HSE06 hybrid DFT gives vanadium replacing germanium in thortveitite-type Sc2Ge2O7 (dopant: V, 25%) a cell parameter a of 6.479 Å, a b-axis lattice constant of 8.743 Å, a c-axis length of 4.970 Å, an average nearest-neighbor distance at the 4-coordinate dopant site of 1.789 Å and a volume change per atom of 0.416 %.

GGA-PBEsol gives the Nb2TaO6(101) surface [#136] (thickness t = 8.6 Å) a work function Φ of 4.27 eV.

HISS gives the In5TiSc4(110) surface [#123] (thickness t = 6.6 Å) (remark: doubtful) a work function Φ of 3.95 eV.

r2SCAN+SOC gives Ta_Hf (4-fold site) in Ti6Hf2C5 [#8] (1/4 substitution) (remark: doubtful: it includes the strain energy of another functional's geometry) an energy of substitution of -0.02 eV.

r2SCAN meta-GGA gives Se_S in Ag4TeO4S [#198] (1/4 substitution) a calculated largest eigenvalue gap in the neighborhood of the Fermi level of 1.143 eV and a calculated HOMO-LUMO gap of 1.143 eV.

BEEF-vdW gives the Ti2ZrC3(110) surface [#139] (thickness t = 6.7 Å) (remark: doubtful: it includes the strain energy of another functional's geometry) a surface formation energy of 1.58 J m-2.

DFT-LDA predicts that a two-dimensional crystal of ordered GaSe0.5S0.5 [#160] (1-layer-thick film) (remark: doubtful) has a conduction-band effective mass of 0.44 m_0.

GGA-PBEsol predicts that the (010) surface of ZrMnGe [Pnma] (5.6 Å film) has a mean NN distance of 2.528 Å, a distance between the top and bottom atomic planes of the slab of 3.862 Å and a minimum interatomic distance of 2.413 Å.

r2SCAN meta-GGA gives the InCo(10-10) surface [#191] (thickness t = 10.4 Å) a mean NN distance of 2.531 Å, a distance between the top and bottom atomic planes of the slab of 9.267 Å and a minimum interatomic distance of 2.421 Å.

HSE06 hybrid DFT gives the ScRbTe2(11-20) surface [#166] (thickness t = 6.4 Å) a CBM depth below vacuum of 2.76 eV.

TM gives the AuY(100) surface [#63] (thickness t = 5.5 Å) a work function Φ of 3.47 eV.

r2SCAN+D3(BJ) gives neutral V_Rh in Rh2BaF12 [#2] (30-atom supercell, elemental reference states) a formation energy of 10.98 eV.

GGA-PBEsol gives Ga_Co in L12 Co3Ti (1/24 substitution) an energy of substitution of -0.92 eV.

GGA-PBEsol gives Al_Pt (site 2 of 2) in Pt3Fe [#123] (1/24 substitution) an energy of substitution of -1.77 eV.

r2SCAN meta-GGA predicts that MnTaTi4 [#12] has an electronic density of states near the Fermi level (within about 0.2 eV) of 0.855 states/eV per atom.

OFR2 gives Hf3Pd4Ge2Si2 [C2/m] an electronic density of states near the Fermi level (within about 0.4 eV) of 0.322 states/eV per atom.

GGA-PBEsol gives In_Ga (site 3 of 7) in Ga7P4As2Sb [#160] (1/21 substitution) (remark: doubtful: it relaxed to a cell whose proportions differ from the given one's by over 8%) an energy of substitution of 0.40 eV.

HSE06 hybrid DFT gives the ordered MgSe0.5Te0.5(11-20) surface [#160] (thickness t = 6.6 Å) a surface formation energy of 0.40 J m-2.

BEEF-vdW gives the (100) surface of InGa4AsSb4 [Imm2] (8.7 Å film) a CBM depth below vacuum of 4.17 eV.

mBJ predicts that wurtzite GaN [P63mc] has a power reflection coefficient at 589 nm of 13.74 %, a refractive index at a wavelength of 589 nm of 2.178, an imaginary part of the refractive index at 589 nm of 0.000 and a refractive index at a wavelength of 193 nm of 2.750. When it is measured, the refractive index is 2.33 (wurtzite, visible range).

OFR2 predicts that neutral V_Sc in IrRuTaSc [#216] (32-atom supercell, elemental reference states) has a formation energy of 2.10 eV.

HSE06 hybrid DFT gives Ca2Ta2O7 [Fd-3m] a cell parameter a of 10.43 Å. Measurements on it find a = 10.37 Å (diffraction).

r2SCAN meta-GGA predicts that Co substituting for Ge in Fe3Ge [Pm-3m] (1 in 8) has an energy of substitution of 0.77 eV.

GGA-PBEsol predicts that Fe4ZrSi2 [#136] has an electronic density of states near the Fermi level (within about 0.4 eV) of 0.939 states/eV per atom, a spin polarization ratio near the Fermi energy of -3.30 % and a highest spin moment of any atom of 0.820 μB.

GGA-PBEsol predicts that the (10-11) surface of Ta4Mo [R-3m] (11.5 Å film) has a surface formation energy of 3.12 J m-2.

PBEsol+DMFT gives Sn_Te in 1T-NbTe2 (dopant: Sn, 25%) a max. long-lived d moment (PM state) of 0.137 μB and a largest instantaneous d-electron local moment of 1.772 μB.

r2SCAN meta-GGA gives Al2AgPdLa [#67] an electronic density of states near the Fermi level (within about 0.4 eV) of 0.622 states/eV per atom.

r2SCAN+D3(BJ)-ATM predicts that Ir2PdSn4 [R-3m] has an electronic density of states near the Fermi level (within about 0.2 eV) of 0.400 states/eV per atom.

GGA-PBEsol gives neutral Co_Si in CoHfSi [#62] (24-atom supercell, elemental reference states) a formation energy of 2.27 eV.

EV93 predicts that the (010) surface of HgZn3SSe3 [Cm] (10.0 Å film) has a valence band maximum below the vacuum level of 5.32 eV.

rev-vdW-DF2 gives AgGa6 [P4/mmm] an electronic density of states near the Fermi level (within about 0.4 eV) of 0.365 states/eV per atom.

r2SCAN meta-GGA gives Pd6TeS5 [R32] a volumetric mass density of 7.433 g cm⁻³, a mean NN distance of 2.498 Å, a cell parameter a of 6.440 Å, a c-axis length of 17.29 Å, an average bond length from Te to its 6 closest atoms of 2.675 Å and an average bond length from S to its 6 closest atoms of 2.574 Å.